orthorhombic ordered W0.5Mo0.5Se2 [Pmma], ε_biax = +2% in the (100) plane, all other strains zero by vdW-DF-cx → calculated band-gap energy 0.75 eV [lab value: W0.5Mo0.5Se2 (monolayer, P63/mmc): optical gap 1.63 eV (monolayer, 12 K, photoluminescence)]